Calculated properties

[AM05] barium yttrium niobate (Fm3̄m), +2.4% (001) biaxial strain: cell volume per atom = 15.6 Å3/atom; vs experiment: unstrained Ba2YNbO6 (Fm-3m): volume = 14.99 Å³/atom (diffraction)
[PET-OMat-S (machine-learned potential)] TiTa₄Co₅ (P4/mmm): cell volume per atom = 13.9 Å3/atom
[DFT-r2SCAN] Mg₆Pd₈SbAs (P2/m), +0.5% (001) biaxial strain: cell volume per atom = 16.1 Å3/atom
[GFN1-xTB (tight binding)] B₅NAs₄ (R3m): cell volume per atom = 11.8 Å3/atom
[r²SCAN+rVV10] CaO₆Br₂ (C2/c): cell volume per atom = 14.7 Å3/atom
[DFT-PBEsol] Ba₃Sr₂ZnO₆ (C2): cell volume per atom = 17.9 Å3/atom
[DFT-PBEsol] Ag2Cd2InGa (Pm), +3.6% biaxial strain in the (001) plane: cell volume per atom = 20.1 Å3/atom
[PBEsol+D3(BJ)] CsCd₄Bi₃ (P4/mmm) (remark: doubtful: it relaxed to a cell whose proportions differ from the given one's by over 8%): cell volume per atom = 30.3 Å3/atom
[EAM (force field)] Co₂AgAl (P4/mmm): cell volume per atom = 14.2 Å3/atom
[DFT-r2SCAN] zircon-type ScVO4 (I41/amd), +2% biaxial strain in the (001) plane: cell volume per atom = 12.1 Å3/atom; vs experiment: unstrained ScVO4 (I41/amd): volume = 11.72 Å³/atom (diffraction)
[DFT-r2SCAN] NiPd₄In (Cmmm), 1.5 GPa: cell volume per atom = 14.8 Å3/atom
[DFT-HSE06] wurtzite-stannite copper cadmium germanium sulfide: cell volume per atom = 20.1 Å3/atom; vs experiment: volume = 19.85 Å³/atom (diffraction)
[GFN1-xTB (tight binding)] Pb4Bi4Se5Te5 (Pm): cell volume per atom = 28.1 Å3/atom
[HSE12s] Rh₂Al₃ (P3̄m1): cell volume per atom = 15.0 Å3/atom
[r²SCAN+D3(BJ)] GeCl₂Br₂ (C2/c), 1.5 GPa: cell volume per atom = 27.6 Å3/atom
[rev-vdW-DF2] HfZrTiWS₈ (P2/m): cell volume per atom = 20.0 Å3/atom